[r2SCAN] As3HfLaZn (P2_1/m), neutral Zn self-interstitial, 24-atom cell: density of states within about 0.4 eV of the Fermi level = 0.218 states/eV per atom
[LDA] indium trifluoride (R-3c), Pb on the In site, under -1.5% of biaxial strain in the (0001) plane, 1 in 8 (remark: doubtful): calculated widest gap near the Fermi level = 2.069 eV [measured: undoped InF3 (R-3c): band gap = 8.2 eV]
[r²SCAN+D3(BJ)] Hf2PtSe4Te2 (Cm), sheet, 2 layers: calculated band gap = 0.36 eV
[HSE06] BFe6Ga2 (P31m), neutral Ga vacancy, 27-atom cell: density of states within about 0.4 eV of the Fermi level = 0.205 states/eV per atom, spin polarisation near the Fermi level = -32.00 %, largest spin moment on one atom = 3.101 μB
[PBEsol+DMFT] AsNi2Sn(001) slab (Pmmn), 6.5 Å film: calculated band gap = 0.00 eV
[PBEsol] Hf2TaNbO8 (Cmm2), neutral Hf vacancy (site 2 of 2), 24-atom cell, from the pure elements: formation energy = 2.49 eV
[HSE06] WMoRh2Co4 (Amm2): density of states within about 0.4 eV of the Fermi level = 0.412 states/eV per atom, spin polarisation near the Fermi level = -1.47 %, largest spin moment on one atom = 1.662 μB
[GAM] Zr4ZnN3 (P63/mmc), neutral Zn interstitial, 48-atom cell: density of states within about 0.4 eV of the Fermi level = 0.324 states/eV per atom
[vdW-DF3-opt1] B2HfNi2(100) slab (I4/mmm), 10.2 Å film (remark: doubtful: it includes the strain energy of another functional's geometry): surface energy = 3.38 J/m2
[r2SCAN] FeMnNi4Pd2 (Pmm2), neutral Pd-on-Fe antisite, 32-atom cell: density of states within about 0.4 eV of the Fermi level = 0.651 states/eV per atom, spin polarisation near the Fermi level = -54.07 %, net spin moment of the cell = 39.04 μB, largest spin moment on one atom = 3.797 μB
[r2SCAN] MgSe2Zn (P1), Ga on the Zn site (site 2 of 3), 1 in 6 (remark: doubtful): net spin moment of the cell = 0.333 μB, largest spin moment on one atom = 0.090 μB
[HSE06] Al5P4Sb(100) slab (I-4), 13.3 Å film: electron affinity = 4.21 eV
[HSE06] As2Cu2Sr(100) slab (P4/nmm), 8.5 Å film: calculated band gap = 0.00 eV [measured: bulk As2Cu2Sr (I4/mmm): band gap = 0 eV (a metal, no gap)]
[HSE06] FNbO4Zr (P222_1), Ta on the Zr site, 1 in 4: calculated widest gap near the Fermi level = 4.373 eV, calculated gap between filled and empty levels = 0.000 eV
[PBEsol] SrPtAl2Si (I4mm): density of states within about 0.4 eV of the Fermi level = 0.355 states/eV per atom
[r²SCAN+D3(BJ)] 9R-BaRuO3 (R-3m): density of states within about 0.4 eV of the Fermi level = 0.584 states/eV per atom